In the lab, VO (Fm-3m) shows a volume of 8.74 Å³/atom (diffraction). VO (Cmcm) was studied in r²SCAN+U, where its atomic volume equals 10.0 Å³ per atom.

Within DFT (r2SCAN), the neptunium cobalt silicide NpCoSi2 (Cmcm) is found to have a formation energy of -0.65 eV per atom.

In experiments on Y3CuGeS7 (P63), the band gap is 2.12 eV (hexagonal, approximate value). Within r²SCANh, Y3CuGeS7 (P6_3) is found to have a calculated electronic band gap of 2.81 eV.

LiV3O2N2 (Pmma) was studied in the learned potential PET-OMATPES, at its own relaxed structure and not DFT's, where its MLIP-relaxed volume equals 8.60 Å³ per atom, its MLFF formation energy at the MLFF-optimized geometry equals -1.821 eV per atom and its energy above hull after MLIP-only relaxation equals 126 meV/atom.

Within DFT (r2SCAN), Eu2BrClF2 (P4mm) is found to have a crystal density of 6.16 g/cm3, an energy relative to the most stable decomposition products of 6 meV/atom and a cohesive energy of 4.84 eV per atom.

RbMg8Se8Br (Pmc2_1) was studied in DFT (r2SCAN), where its crystal density equals 3.31 g/cm3, its energy relative to the most stable decomposition products equals 15 meV/atom and its cohesive energy equals 3.51 eV per atom.

Within DFT (r2SCAN), intermetallic Zr4Ru (I4/m) is found to have an atomic volume of 20.7 Å³ per atom.

Within DFT (r2SCAN), intermetallic Lu5Hf2Bi5 (P4/mmm) is found to have an atomic volume of 27.6 Å³ per atom.